compound	symmetry	system	theory	remark	top zone-centre optical mode [cm⁻¹]	measured
HfZrN$_{2}$	P4/mmm	(001)-plane biaxial strain: +2%	PBEsol	without LO-TO splitting	526	-
Re$_{3}$Mn$_{3}$Pt$_{2}$	P$\bar{6}$m2	-	PET-OMat-S (machine-learned potential)	without LO-TO splitting	240	-
Ti$_{2}$MoC$_{2}$Si	P6$_{3}$mc	-	PET-MAD-S 1.6 (machine-learned potential)	without LO-TO splitting	634	-
MgCdIn$_{4}$Se$_{8}$	F$\bar{4}$3m	-	PET-OMAD-S (machine-learned potential)	without LO-TO splitting	236	-
Mg$_{3}$ZnO$_{4}$	R$\bar{3}$m	under uniaxial strain of -0.5% in the [11$\bar{2}$0] direction	MACE-MPA-0 (machine-learned potential)	without LO-TO splitting	581	-
InGaS$_{2}$	P$\bar{6}$m2	in the unit cell of InGaSe$_{2}$	PET-OMat-S+D3(BJ) (machine-learned potential)	without LO-TO splitting	297	-
CuAlC2O6	R-3	-	MACE-MPA-0 (machine-learned potential)	without LO-TO splitting	1356	-
wurtzite GaP	P6$_{3}$mc	(10$\bar{1}$0)-plane biaxial strain: -1%	PBEsol	without LO-TO splitting	376	unstrained GaP (zinc blende, F-43m): highest zone-centre phonon 367 cm⁻¹ (Raman spectroscopy)
In$_{4}$TeSe$_{2}$S	Fmm2	-	PBEsol	without LO-TO splitting	288	-
Zr$_{3}$GeO$_{8}$	P$\bar{4}$3m	-	MACE-MPA-0 (machine-learned potential)	without LO-TO splitting	712	-
NbWAl$_{6}$	P4/mmm	-	PET-OMAD-S (machine-learned potential)	without LO-TO splitting	366	-
CuAlCr$_{4}$S$_{8}$	F$\bar{4}$3m	+1.5% (001) biaxial strain, out-of-plane dimension fixed	CHGNet 0.3.0 (machine-learned potential)	without LO-TO splitting	311	-
CdHg2Zn5Te8	Pm	-	PET-OMat-S (machine-learned potential)	without LO-TO splitting	174	-
Ba$_{2}$Ge$_{2}$O$_{5}$S	Pmm2	-	MACE-MPA-0 (machine-learned potential)	without LO-TO splitting	710	-
YInN2	P-3m1	-	PET-OMat-S (machine-learned potential)	without LO-TO splitting	562	-
Pb$_{2}$HfTiO$_{6}$	Pmm2	-	PBEsol	without LO-TO splitting	721	-